DFT results

[r2SCAN meta-GGA] Hf3Ti2S10, Cl substituting for S (site 3 of 5) in a sheet, 1 in 20: lattice constant a = 3.572 Å, lattice constant b = 15.54 Å, height between the outermost atoms = 2.982 Å, mean distance from the doped site to its 3 nearest neighbours = 2.589 Å, change in area per atom = 0.172 %
[r2SCAN meta-GGA] Cu7Ag (space group No. 69), substitutional cobalt impurity at the copper site (site 2 of 3), 1 in 28: substitution energy = 0.5 eV
[SCAN+rVV10] Bi2SeO6 (space group No. 68), (110) facet, 10.7 Å film (remark: doubtful: it includes the strain energy of another functional's geometry): surface energy = 0.5 J/m2
[HISS] ordered CdSe0.6Te0.4 (space group No. 160), (010) facet, 8.8 Å film: electron affinity = 3.9 eV
[r²SCAN+rVV10] PbHfO3 (space group C2/m), (110) surface, 7.5 Å film: calculated band gap = 3.3 eV; vs measured: bulk PbHfO3 (perovskite, Pbam): band gap = 3.4 eV (optical measurement)
[HISS] In2ZnLaMg (space group No. 119), (100) facet, 4.5 Å film: calculated band gap = 0.0 eV
[HSE06 hybrid DFT] Cu2InAlSSe3 (space group P1), neutral Cu-on-Al antisite, 40-atom cell (remark: doubtful: a hybrid seldom loses a moment, so this one has probably kept a false state from its start): calculated widest gap near the Fermi level = 1.298 eV, calculated gap between filled and empty levels = 0.000 eV, net spin moment of the cell = 0.000 μB, largest spin moment on one atom = 0.020 μB
[BEEF-vdW] Fe3Ti2Zr (space group No. 123), (110) facet, 6.3 Å film (remark: doubtful: it includes the strain energy of another functional's geometry): surface energy = 2.3 J/m2